According to rev-vdW-DF2, 3R-MoSSe (R3m) has a theoretical Eg of 0.79 eV. Experimentally, MoSSe (P3m1) has an optical gap of 1.68 eV (film, 1 layer, photoluminescence).

At the HSE06@PBE level, orthorhombic Na2SnO3 (Cmcm) shows a theoretical Eg of 3.66 eV. In the lab, Na2SnO3 (C2/c) shows a band gap of 4.2 eV (powder, diffuse reflectance at room temperature).

According to PBE, W5Mo2C7 (Cm) (+2.4% uniaxial strain along [001]) has a theoretical Eg of 0.00 eV.

According to r2SCAN, monoclinic Cd2VAsO7 (Cm) has a theoretical Eg of 3.30 eV.

At the HSE06@PBE level, CsRbO (F-43m) (-1.5% biaxial strain in the (001) plane, other dimensions held) shows a theoretical Eg of 3.18 eV.

According to r2SCAN+D3(BJ), WMo2 (C2/m) (+3.6% shear strain between [010] and [001]) has a theoretical Eg of 0.00 eV.

According to LDA, monoclinic ordered TiI1.5Br1.5 (Pm) (using the Zr2I3Br3 cell parameters) has a theoretical Eg of 0.00 eV.

According to r2SCANh, monoclinic PbPS3 (P2_1/c) (using the PbPSe3 cell parameters) has a theoretical Eg of 3.39 eV. In the lab, unstrained PbPS3 (P21/c) shows a band gap of 2.57 eV.

At the HSE06 level, tetragonal SrHf3O6 (P4/mmm) shows a theoretical Eg of 0.00 eV.

According to PBE0@PBE, a sheet of BiSbSeTe2 (+1.5% uniaxial strain in its plane, at right angles to a shortest lattice vector) has a theoretical Eg of 1.61 eV.

According to PBE+D3(BJ), SiO2 (P6222) (-1.5% biaxial strain in the (11-20) plane) has a theoretical Eg of 5.63 eV. In experiments on unstrained SiO2 (quartz, P3121), the band gap is 9.0 eV (approximate).

At the HSE06@PBE level, trigonal MgCd3Zn2S6 (P3m1) (ε_biax = +2% in the (0001) plane) shows a theoretical Eg of 2.37 eV.

According to LDA, monoclinic HfW2Si6 (C2/m) has a theoretical Eg of 0.00 eV.

According to PBE, orthorhombic PtNiGe2 (Pmc2_1) (+1% uniaxial strain parallel to [100]) has a theoretical Eg of 0.00 eV.

According to GW (G₀W₀@PBE), Hg2Mg2S3Se (P3m1) has a theoretical Eg of 1.06 eV.

According to HSE06, trigonal Pb2HgS3 (P-3m1) has a theoretical Eg of 0.61 eV.

At the PBE0@PBE level, trigonal ordered Ba0.5Sr0.5Cd2As2 (P-3m1) (at 0.5 gigapascals) shows a theoretical Eg of 1.44 eV.

At the r2SCAN level, Zn2InScO5 (P63/mmc) shows a theoretical Eg of 2.16 eV.

At the HSE06@PBE level, monoclinic ordered Ge1.5Si1.5N4 (Pm) (+2% uniaxial strain parallel to [001]) shows a theoretical Eg of 4.46 eV.

At the HSE06@PBE level, tetragonal TaO2F (P4_2/mmc) (+3% equibiaxial strain in (001), other strain components zero) shows a theoretical Eg of 3.72 eV. Measurements on unstrained TaO2F (perovskite-type with empty A site, Pm-3m) find a band gap of 4.1 eV (powder, diffuse reflectance).

At the LDA level, tetragonal CuAlSiSe4 (I-4) (ε_biax = -3% in the (001) plane) shows a theoretical Eg of 1.77 eV.

According to PBEsol, cubic PtCdSi (F-43m) has a theoretical Eg of 0.00 eV.

According to HSE06@PBE, orthorhombic OsSnSe (Pmn2_1) (using the OsSnS cell parameters) has a theoretical Eg of 1.07 eV.

According to HSE06@PBE, tetragonal BaSr2Sn3O9 (P4/mmm) (+0.8% uniaxial strain parallel to [110]) has a theoretical Eg of 2.82 eV.